DFT results

We ran r²SCAN on B (C2/m, No. 12) (NSP calculation) and found that its formation energy from the elements is 0.09 eV per atom. Experiment gives B (amorphous) a formation enthalpy of 0.9 kcal/mol (298 K). We ran r²SCAN on InScN (P-3m1, No. 164) and found that its net magnetization is 0.00 μ_B/atom. We ran r²SCAN on Sn5C (P2/m) and found that its formation energy from the elements is 0.08 eV per atom. We ran r²SCAN on Al3O3N (R-3m, No. 166) and found that its volume is 9.1 A^3/atom. We ran r²SCAN+rVV10 on ScZrS2 (P63/mmc) and found that its formation energy from the elements is -1.96 eV per atom. When PtFe3B2 (Amm2, No. 38) is calculated with r²SCAN+rVV10, the volume is 10.0 A^3/atom. When TiNi2BiO6 (C2, No. 5) is calculated with r²SCAN+U+rVV10, the largest atom-resolved magnetic moment is 1.62 μ_B, the magnetization is 0.00 T and the energy of the lowest non-ferromagnetic order relative to the ferromagnetic state is -25 meV per magnetic atom. We ran r²SCAN on IrMnB (P-62m, No. 189) and found that its volume is 11.4 A^3/atom. When rutile VO2 (P4_2/mnm, No. 136) is calculated with r²SCAN+U, the incompressibility is 264 GPa. In the lab, VO2 (monoclinic M1, P21/c) shows a bulk modulus of 194 GPa (single crystal, 300 K, single-crystal XRD equation of state). We ran r²SCAN on AgLiGeO2 (Iba2, No. 45) and found that its formation energy from the elements is -1.40 eV per atom. When HfIn2O5 (P2_1/c, No. 14) is calculated with PET-MAD, harmonic, on a structure that the potential relaxed and DFT didn't, the minimum optical mode frequency at Γ from a machine-learning force field (MLFF, imaginary modes negative) is 46 cm-1, the highest Γ-point phonon frequency without LO-TO splitting (machine-learning potential) is 751 cm-1, the MLIP-predicted frequency of the softest cell-doubling mode (negative for an unstable mode) is 23 cm-1, the imaginary soft-mode frequency from an ML potential (most negative value, 0 if none) is 0 cm-1, the MLIP maximum phonon frequency is 751 cm-1 and the average phonon frequency from a machine-learning interatomic potential is 335 cm-1. We ran r²SCAN+rVV10 on PmP2O6Br (C2/m, No. 12) and found that its density is 3.71 g/cc and its energy relative to competing phases is 81 meV per atom. We ran r²SCAN+U on MnScThO5 (Pbam) and found that its density is 6.81 g/cc and its energy relative to competing phases is 143 meV per atom. We ran r²SCAN on Au4Cu3Ni2 (I4/mmm, No. 139) (remark: the magnetic order is undecided) and found that its net magnetization is 0.15 μ_B/atom. We ran r²SCAN+rVV10 on NbPTe3Se (P4/nmm, No. 129) and found that its formation energy from the elements is -0.24 eV per atom. When Mn6ZnO7 (R3, No. 146) is calculated with r²SCAN+U, the volume is 13.0 A^3/atom. We ran HSE06 on CaB2O4 (P63) and found that its theoretical E_gap is 7.84 eV. We ran r²SCAN+rVV10 on Cu3Si2Bi3 (P2_1/c, No. 14) and found that its formation energy from the elements is 0.05 eV per atom. We ran r²SCAN on HfGaLuO5 (P2/m, No. 10) and found that its formation energy from the elements is -3.24 eV per atom. We ran r²SCAN on InGa3O6 (P21/c) and found that its theoretical E_gap is 2.59 eV. When In0.5Ga1.5O3 (alloy, monoclinic beta-Ga2O3 type (dominant), C2/m) is measured, the band gap is 4.55 eV (film). We ran r²SCAN on SrNb2O5 (P2/m) and found that its volume is 13.2 A^3/atom. When Co3Fe3LiP4 (P-6m2, No. 187) is calculated with r²SCAN, the volume is 11.5 A^3/atom. We ran r²SCAN on a (110) slab of NiCs2As2 (Cmcm, No. 63) (NSP calculation) and found that its surface energy per unit area is 0.21 J m-2. When CrMgCuLiO4 (P2/m, No. 10) is calculated with r²SCAN+U, the largest atom-resolved magnetic moment is 2.43 μ_B, the magnetization is 0.00 T and the energy of the lowest non-ferromagnetic order relative to the ferromagnetic state is -29 meV per magnetic atom.